Calculated properties

## cubic F6InKRb2
HSE06@PBE results
calculated band gap: 7.51 eV

## MoSeS (P-3m1)
GFN1-xTB (tight binding) results
remark: doubtful: it relaxed to a cell whose proportions differ from the given one's by over 8%
calculated band gap: 0.48 eV
experiment: MoSeS (P3m1): optical gap = 1.78 eV (film, 1 layer, 0 K, photoluminescence of the neutral exciton)

## h-boron nitride, (0001) plane strained biaxially by -3%
GW (G0W0 from PBE) results
calculated band gap: 5.44 eV
experiment: unstrained BN (hexagonal (h-BN), P63/mmc): band gap = 5.8 eV (reflection)

## zinc-blende aluminium nitride
GW (G0W0 from PBE) results
calculated band gap: 4.74 eV
experiment: band gap = 5.4 eV (zincblende, 298 K)

## rock-salt GaAs (Fm-3m)
PBEsol+D3 results
calculated band gap: 0.00 eV
experiment: GaAs (cubic, F-43m): band gap = 1.4 eV (298 K)

## AuNaSe (P6_3/mmc)
HSEsol results
calculated band gap: 0.00 eV

## zinc aluminate spinel
HSE06 results
calculated band gap: 5.93 eV

## rock-salt lead monoselenide (Fm-3m), (001) plane strained biaxially by +1.6%
HSE06 results
calculated band gap: 0.97 eV
experiment: unstrained PbSe (Fm-3m): band gap = 0.27 eV (approximate)

## CsCl-type LaMg, (110) plane strained biaxially by +1%
PBEsol results
calculated band gap: 0.00 eV
experiment: unstrained LaMg (Pm-3m): band gap = 0 eV (a metal, no gap)

## AuPdSn8 (C222), (001) plane strained biaxially by +2%
WC results
calculated band gap: 0.00 eV

## molybdenum monocarbide (MoC) (Cmcm)
PBEsol results
calculated band gap: 0.00 eV
experiment: MoC (phase not stated): band gap = 0 eV (a metal, no gap)

## CdSSeZn (P3m1)
GW (G0W0 from PBE) results
calculated band gap: 1.90 eV
experiment: Cd0.5Zn0.5S0.5Se0.5 (wurtzite, P63mc): band gap = 2.45 eV (film, 300 K, optical transmission)

## C2SiSn (P3m1), (0001) plane strained biaxially by -1.5%
PBEsol results
calculated band gap: 1.47 eV

## TiSi3O8 (C222)
PBE results
calculated band gap: 3.00 eV

## CdH2O2 (P-3m1)
GW (G0W0 from PBE) results
calculated band gap: 3.28 eV
experiment: CdH2O2 (P-3m1): band gap = 4.45 eV (nanostructure, 40 nm, optical absorption)

## O6Si2Sn (C2)
LDA+U results
calculated band gap: 3.06 eV

## lead zirconate titanate 50/50 (Pb2ZrTiO6) (P4mm)
GW (G0W0 from PBE) results
calculated band gap: 2.96 eV

## calcium iridate (CaIrO3) (Cmcm), (001) plane strained biaxially by +0.5%
RPBE results
calculated band gap: 0.00 eV
experiment: unstrained CaIrO3 (post-perovskite, Cmcm): band gap = 0.34 eV (resistivity)

## beta-quartz silicon(IV) oxide, (10-10) plane strained biaxially by -3%
HSE06@PBE results
calculated band gap: 7.43 eV
experiment: unstrained SiO2 (phase not stated): band gap = 9.0 eV (indirect)

## lanthanum lutetium oxide (LaLuO3) (Pnma), ε_[010] = -3%, uniaxial
PBE+D3 results
calculated band gap: 4.46 eV
experiment: unstrained LaLuO3 (perovskite, Pnma): optical gap = 5.6 eV

## Cl3K2Na (I4/mmm), -3% (001) biaxial strain, out-of-plane dimension fixed
PBE results
calculated band gap: 5.07 eV

## Sr2NiTeO6 (I4/m)
PBEsol results
remark: not the ground state
calculated band gap: 0.21 eV
experiment: Sr2NiTeO6 (C2/m): optical gap = 3.71 eV (from a Tauc plot for direct transitions, at 298 K, by diffuse reflectance, on a powder)

## GeO6Si2 (C222), (001) plane strained biaxially by -2.25%
HSE06 results
calculated band gap: 6.53 eV

## Na6S5O (P31m), -0.5% biaxial strain in the (0001) plane
HSE06@PBE results
calculated band gap: 2.09 eV